Computed values

[PET-MAD-S 1.6+D3(BJ) (machine-learned potential)] thortveitite-type Sc2Si2O7, external pressure of 6 GPa: volume per atom = 11.0 Å^3/atom; vs experiment: Sc2Si2O7 (C2/m) at ambient pressure: volume = 11.47 Å³/atom (diffraction)
[r2SCAN+rVV10] TiS (P63/mmc, #194), (10-10) biaxial strain, ε = -0.8%: ⟨v_F⟩ = 2.815 10⁵ m/s, E_strained − E_unstrained = 1.611 meV/atom, mean in-plane stress (negative in compression) = -2.146 GPa
[PET-MAD-S 1.6 (machine-learned potential)] Cu2GeS3 (P31m, #157): bulk modulus K = 73 GPa
[PBEsol] K4GaBr5 (I4): elastic Debye temperature θ_D = 163.4 K
[r2SCAN+SOC] LaFeF6 (Fm-3m, #225): net spin moment = 0.62 μ_B/atom
[SCAN] SrAuZnSi2 (I-4m2, #119): formation energy from the elements = -0.51 eV atom⁻¹
[r²SCAN] YWB4 (P6/mmm): computed E_g = 0.00 eV
[LDA] NiCu2Sn4 (C2/m, #12), -1% axial strain in the [001] direction: density of states N(E) averaged over approximately E_F ± 0.2 eV = 0.330 states/eV per atom, E_strained − E_unstrained = 0.560 meV/atom, longitudinal stress in uniaxial tension (+) or compression (−) = -1.128 GPa
[rev-vdW-DF2] CuCd2InS4 (I-42m, #121) (remark: doubtful: the gap is so narrow that the bands may be crossed or inverted): computed E_g = 0.02 eV
[r2SCAN+SOC] Mo3Cu (Immm): formation energy from the elements = 0.28 eV atom⁻¹
[PBEsol+DMFT] Ta2RuAl (Immm, #71): computed E_g = 0.00 eV
[r²SCAN] AgSeO3 (P21/m, #11), (001) biaxial strain, ε = +3%: E_strained − E_unstrained = 8.659 meV/atom, mean in-plane stress (negative in compression) = 3.508 GPa
[PBEsol] Er2BiN2 (I4/mmm, #139): density of states N(E) averaged over approximately E_F ± 0.2 eV = 2.622 states/eV per atom, spin polarisation near the Fermi level = -78.55 %, largest on-site spin moment = 2.711 μ_B
[PET-OMAD-S (machine-learned potential)] NbW2Mo9 (Immm, #71): volume per atom = 15.6 Å^3/atom
[MACE-MPA-0 (machine-learned potential)] TiMnRhGe (F-43m, #216), (001) biaxial strain, ε = -1.6% (remark: without LO-TO splitting): highest-frequency Γ mode without LO–TO splitting = 255 cm-1
[HSE06] LiNbO3-type ZnSnO3: computed smallest valence-to-conduction band gap at the same k-point = 3.151 eV; vs experiment: band gap = 3.4 eV